Computed values

NaLuO2 in P6_3/mmc (6 GPa) was studied in N12 (remark: without LO-TO splitting), where its top zone-centre optical mode equals 537 cm^-1.

Within PET-OMAD-S (machine-learned potential), Pd3Cu in Pmmm (remark: without LO-TO splitting) is found to have a top zone-centre optical mode of 227 cm^-1.

CaLaPdZn2 in Imm2 (-1.2% isotropic strain within the (100) plane) was studied in GGA-PBEsol (remark: without LO-TO splitting), where its top zone-centre optical mode equals 246 cm^-1.

BeHg2ZnTe4 in R3m was studied in GGA-PBEsol (remark: without LO-TO splitting), where its top zone-centre optical mode equals 458 cm^-1.

Within GGA-PBEsol, Mg4PdGa in I422 (remark: without LO-TO splitting) is found to have a top zone-centre optical mode of 265 cm^-1.

InAu2Bi in Pm (4 GPa) was studied in MACE-MPA-0 (machine-learned potential) (remark: doubtful: it relaxed to a cell whose proportions differ from the given one's by over 8%; without LO-TO splitting), where its top zone-centre optical mode equals 125 cm^-1.

Ba2Sr2P2O in I4/mmm (+2% biaxial strain in the (001) plane) was studied in SevenNet-0+D3(BJ) (machine-learned potential) (remark: without LO-TO splitting), where its top zone-centre optical mode equals 269 cm^-1.

Within GGA-PBEsol, CsRbK2Au2Sb2 in Pm (-1.5% biaxial (001) strain at constant perpendicular cell length) (remark: without LO-TO splitting) is found to have a top zone-centre optical mode of 183 cm^-1.

IrNiIn4 in P4/mmm (at the lattice parameters of IrNiSn4) was studied in HISS (remark: without LO-TO splitting), where its top zone-centre optical mode equals 184 cm^-1.

1T-HfS2 in P-3m1 (at 4 GPa) was studied in rev-vdW-DF2 (remark: without LO-TO splitting), where its top zone-centre optical mode equals 350 cm^-1. When HfS2 (1T, P-3m1) at ambient pressure is measured, the highest zone-centre phonon is 340.2 cm⁻¹ (300 K, Raman scattering).

Within r²SCAN, Zr2TiCu in P4/mmm (+1% isotropic strain within the (100) plane) (remark: without LO-TO splitting) is found to have a top zone-centre optical mode of 229 cm^-1.

Within r²SCAN, TaCu2In in Fm-3m (remark: without LO-TO splitting) is found to have a top zone-centre optical mode of 183 cm^-1.

ScZrAl4 in F-43m was studied in PET-OMat-S (machine-learned potential) (remark: without LO-TO splitting), where its top zone-centre optical mode equals 475 cm^-1.

Within GGA-PBEsol, GaAlAsSb in P3m1 (remark: without LO-TO splitting) is found to have a top zone-centre optical mode of 323 cm^-1.

ScIn3GaN5 in R3m was studied in HSE (remark: without LO-TO splitting), where its top zone-centre optical mode equals 685 cm^-1.

Within PBEsol+D3, F in R-3m (6 GPa) (remark: without LO-TO splitting) is found to have a top zone-centre optical mode of 993 cm^-1.

Within DFT-LDA, YHBrI in P6_3mc (uniaxially strained by +2% along [0001]) (remark: without LO-TO splitting) is found to have a top zone-centre optical mode of 1081 cm^-1.

Ir3PtAl4 in Pmmm was studied in GGA-PBEsol (remark: without LO-TO splitting), where its top zone-centre optical mode equals 341 cm^-1.

LaMo5 in P4/mmm was studied in GGA-PBEsol (remark: without LO-TO splitting), where its top zone-centre optical mode equals 246 cm^-1.

AgMn2InTe4 in I-42m (+0.75% isotropic strain within the (001) plane) was studied in MACE-MPA-0+D3(BJ) (machine-learned potential) (remark: without LO-TO splitting), where its top zone-centre optical mode equals 176 cm^-1.

Within PET-OMat-S (machine-learned potential), RuCo2Ag in P3m1 (remark: without LO-TO splitting) is found to have a top zone-centre optical mode of 276 cm^-1.

W2IrPt in I4/mmm was studied in GGA-PBEsol (remark: without LO-TO splitting), where its top zone-centre optical mode equals 198 cm^-1.

MnFeSn2 in Fm-3m was studied in GGA-PBEsol (remark: without LO-TO splitting), where its top zone-centre optical mode equals 183 cm^-1.

CdY2Ag in Fm-3m was studied in GGA-PBEsol (remark: without LO-TO splitting), where its top zone-centre optical mode equals 143 cm^-1.

NaYSeTe in I2_12_12_1 (+1.6% isotropic strain within the (001) plane) was studied in GGA-PBEsol (remark: without LO-TO splitting), where its top zone-centre optical mode equals 224 cm^-1.

Within r²SCAN, BeZn2Te3 in P3m1 (at 2 GPa) (remark: without LO-TO splitting) is found to have a top zone-centre optical mode of 479 cm^-1.

Within HSE, GaNbO4 in C2/m (remark: without LO-TO splitting) is found to have a top zone-centre optical mode of 938 cm^-1.

Within optB86b-vdW, NbAu2 in P6/mmm (remark: without LO-TO splitting) is found to have a top zone-centre optical mode of 173 cm^-1.

Within PET-OMAD-S (machine-learned potential), CuIn4AlTe8 in P-42m (remark: without LO-TO splitting) is found to have a top zone-centre optical mode of 311 cm^-1.

Pd7Ag in Fm-3m was studied in GGA-PBEsol (remark: without LO-TO splitting), where its top zone-centre optical mode equals 234 cm^-1.

Within HSE, LuZrZnCd in I4/mmm (remark: without LO-TO splitting) is found to have a top zone-centre optical mode of 192 cm^-1.

Al2PSb in Pmc2_1 was studied in r²SCAN+D3(BJ)-ATM (remark: without LO-TO splitting), where its top zone-centre optical mode equals 427 cm^-1.